Simulation summary

compound & space group & system & functional & remark & result & expt. \\
\hline
PdSiS3 & C2/m & -1.5% uniaxial strain along [010] & rVV10 & - & frequency of the lowest Γ-point optical mode (negative values denote imaginary frequencies) 53.43 1/cm & - \\
NiSn2 & I4/mcm & - & DFT-PBEsol & - & frequency of the lowest Γ-point optical mode (negative values denote imaginary frequencies) 90.80 1/cm & - \\
LaNb2Ru3 & P4/mmm & (100) biaxial strain, ε = +2.4% & DFT-PBEsol & - & frequency of the lowest Γ-point optical mode (negative values denote imaginary frequencies) 53.38 1/cm & - \\
PdTe2 & Pnnm & using the NiTe2 cell parameters & DFT (r2SCAN) & - & frequency of the lowest Γ-point optical mode (negative values denote imaginary frequencies) 14.13 1/cm & - \\
baddeleyite-type HfO2 & - & - & DFT-PBEsol & - & frequency of the lowest Γ-point optical mode (negative values denote imaginary frequencies) 116.0 1/cm; orientationally averaged electronic relative permittivity εr,∞ 4.949; direction-averaged n(0) 2.225 & HfO2 (monoclinic, P21/c): refractive index 2.01 (film, at 550 nm, spectroscopic ellipsometry); HfO2 (phase not stated): electronic permittivity 4 (refractive index squared) \\
V2GeC MAX phase & - & - & hybrid DFT (HSE06) & - & frequency of the lowest Γ-point optical mode (negative values denote imaginary frequencies) 129.4 1/cm & - \\
ordered CdS0.6Te0.4 & R3m & - & DFT (r2SCAN) & - & frequency of the lowest Γ-point optical mode (negative values denote imaginary frequencies) 21.61 1/cm; lattice thermal conductivity at 300 K, averaged over x, y and z 3.454 W m-1 K-1; lattice contribution to the thermal conductivity normal to the c axis at 300 K 3.892 W m-1 K-1; mean κ_lat of the monoisotopic crystal at T = 300 K 3.509 W m-1 K-1 & - \\
ordered In0.25Al0.75P & P3m1 & [0001]–[1-100] shear strain: +6.75% & DFT (r2SCAN) & - & frequency of the lowest Γ-point optical mode (negative values denote imaginary frequencies) 59.54 1/cm; orientationally averaged electronic relative permittivity εr,∞ 7.866; direction-averaged n(0) 2.805 & - \\
CdSn2I6 & C2/m & - & r²SCAN+rVV10 & - & frequency of the lowest Γ-point optical mode (negative values denote imaginary frequencies) 20.58 1/cm & - \\
wurtzite CdO & P63mc & uniaxial [1-100] strain of -1% & MACE-MPA-0 (machine-learned potential) & - & frequency of the lowest Γ-point optical mode (negative values denote imaginary frequencies) 53.40 1/cm & - \\
Te & P3121 & uniaxial ε_[0001] = +1%, ε⊥ = 0 & PBEsol+D3 & doubtful: it relaxed to a cell whose proportions differ from the given one's by over 8% & frequency of the lowest Γ-point optical mode (negative values denote imaginary frequencies) 81.72 1/cm & - \\
Ta2PtPd & Cmmm & - & hybrid DFT (HSE06) & - & frequency of the lowest Γ-point optical mode (negative values denote imaginary frequencies) 56.37 1/cm & - \\